Simulation summary

HSE06@PBE predicts that NaO<sub>4</sub>I (I4<sub>1</sub>/a) has a calculated lowest direct bandgap of 4.026 eV.
r2SCAN+rVV10+SOC predicts that PbZnSeTe (R3m) has a calculated lowest direct bandgap of 0.898 eV.
DFT-PBEsol gives AgAsF4 (Cmmm) (at 8 GPa) a calculated lowest direct bandgap of 1.718 eV.
PBE+D3(BJ) predicts that MoCrO<sub>5</sub>S (Pm) (-0.5% equibiaxial strain in (001)) has a calculated lowest direct bandgap of 1.238 eV.
HSE06@PBE gives BiAlO<sub>3</sub> (P6<sub>3</sub>/mmc) a calculated lowest direct bandgap of 2.824 eV.
PBEsol+D3(BJ) predicts that stishovite (silicon dioxide) (P4<sub>2</sub>/mnm) has a calculated lowest direct bandgap of 5.334 eV. Experiment gives it an optical gap of 8.75 eV (single crystal, 290 K, optical absorption threshold).
hybrid DFT (HSE06) predicts that ordered MgHf<sub>0.5</sub>Zr<sub>0.5</sub>O<sub>3</sub> (P4/mmm) has a calculated lowest direct bandgap of 2.477 eV.
HSE06@PBE gives ordered In<sub>0.5</sub>Al<sub>0.5</sub>Sb (P3m1) a calculated lowest direct bandgap of 0.989 eV.
DFT (LDA) gives Li<sub>3</sub>NbO<sub>8</sub> (I-42m) a calculated lowest direct bandgap of 2.355 eV.
DFT-PBE gives CdAl2HfO6 (P-3m1) (+3% biaxial strain in the (0001) plane, other dimensions held) a calculated lowest direct bandgap of 1.739 eV.
PBE0 gives V2Mo2O11 (R-3m) (-1.5% uniaxial strain along [0001]) a calculated lowest direct bandgap of 2.450 eV.
WC predicts that a sheet of Mo2S3Se has a calculated lowest direct bandgap of 1.635 eV.
DFT-PBEsol gives Cs<sub>2</sub>SnCdI<sub>6</sub> (P4/m) (+1.5% equibiaxial strain in (100)) a calculated lowest direct bandgap of 1.445 eV.
MS2 predicts that an atomically thin sheet of InSe (indium monoselenide) (under an in-plane biaxial strain of -1.5%) has a calculated lowest direct bandgap of 2.390 eV.
DFT-PBE gives BaSrZr2O6 (Fm-3m) (on the lattice of BaSrTi2O6) a calculated lowest direct bandgap of 3.450 eV.
PBE0@PBE gives wurtzite MgTe (P63mc) (+1.2% biaxial strain in the (0001) plane) a calculated lowest direct bandgap of 3.815 eV. Measurements on unstrained MgTe (β, wurtzite, P63mc) find a band gap of 3.49 eV (direct).